Calculated properties

Within r2SCAN meta-GGA, MgHg4S5 [I-4m2] (on the lattice of CdHg4S5) is found to have an elastic stiffness constant C33 of 63.57 GPa, an elastic stiffness constant C44 of 25.07 GPa, an isotropic Poisson ratio (VRH) of 0.357, a longitudinal sound speed in the polycrystalline material of 3.443 km s⁻¹, a polycrystalline transverse sound velocity of 1.625 km s⁻¹ and a Θ_D (elastic) of 184.1 K.

Within DFT (PBE), hcp Re [P63/mmc] is found to have an elastic stiffness constant C33 of 678.8 GPa, an elastic stiffness constant C44 of 163.2 GPa, an isotropic Poisson ratio (VRH) of 0.295, a longitudinal sound speed in the polycrystalline material of 5.418 km s⁻¹, a polycrystalline transverse sound velocity of 2.924 km s⁻¹ and a Θ_D (elastic) of 395.5 K. Experimentally, it has a C33 of 683 GPa (single crystal), a C44 of 162.5 GPa (single crystal, 298 K, adiabatic), a Poisson's ratio of 0.26 (hcp), a longitudinal speed of sound of 5.36 km/s (298 K), a transverse speed of sound of 2930 m/s (hcp) and a Debye temperature of 430 K (compiled low-temperature limit).

Within DFT (PBEsol), KAgMnS2 [I-4m2] (remark: not the ground state) is found to have an elastic stiffness constant C33 of 49.76 GPa, an elastic stiffness constant C44 of 6.17 GPa, a maximum atom-resolved spin moment of 4.167 μB, an isotropic Poisson ratio (VRH) of 0.326, a longitudinal sound speed in the polycrystalline material of 3.582 km s⁻¹ and a polycrystalline transverse sound velocity of 1.819 km s⁻¹.

Within DFT (PBE), ScLuBiAlO6 [R3] is found to have an elastic stiffness constant C33 of 190.5 GPa, an elastic stiffness constant C44 of 65.39 GPa, an isotropic Poisson ratio (VRH) of 0.302, a longitudinal sound speed in the polycrystalline material of 5.684 km s⁻¹, a polycrystalline transverse sound velocity of 3.029 km s⁻¹ and a Θ_D (elastic) of 434.3 K.

LiBeP [P4/nmm] was studied in DFT (PBE), where its elastic stiffness constant C33 equals 114.4 GPa, its elastic stiffness constant C44 equals 41.93 GPa, its isotropic Poisson ratio (VRH) equals 0.220, its longitudinal sound speed in the polycrystalline material equals 7.778 km s⁻¹, its polycrystalline transverse sound velocity equals 4.659 km s⁻¹ and its Θ_D (elastic) equals 653.0 K.

Ta2WN3 [R32] was studied in DFT-LDA, where its elastic stiffness constant C33 equals 840.7 GPa, its elastic stiffness constant C44 equals 201.3 GPa, its isotropic Poisson ratio (VRH) equals 0.257, its longitudinal sound speed in the polycrystalline material equals 6.643 km s⁻¹, its polycrystalline transverse sound velocity equals 3.798 km s⁻¹ and its Θ_D (elastic) equals 578.7 K.

hcp Pb [P6_3/mmc] was studied in DFT (PBEsol), where its elastic stiffness constant C33 equals 60.95 GPa, its elastic stiffness constant C44 equals 7.40 GPa, its intraband plasma frequency ω_p (isotropic average) equals 8.888 eV, its Drude plasma frequency for light polarized in the basal plane equals 8.711 eV, its ω_p ∥ c equals 9.232 eV and its direction-averaged ρλ equals 8.402 10⁻¹⁶ Ω m². Experimentally, Pb (Fm-3m) has a plasma energy of 7.36 eV (Drude fit by eye to infrared optical constants) and a plasma energy of 7.36 eV (from a Drude fit to permittivity).

ordered Ga0.5Al0.5As [P3m1] was studied in DFT-LDA, where its elastic stiffness constant C33 equals 158.9 GPa, its elastic stiffness constant C44 equals 33.30 GPa, its isotropic Poisson ratio (VRH) equals 0.269, its Vickers hardness predicted by an empirical model equals 6.259 GPa, its longitudinal sound speed in the polycrystalline material equals 5.354 km s⁻¹ and its polycrystalline transverse sound velocity equals 3.009 km s⁻¹.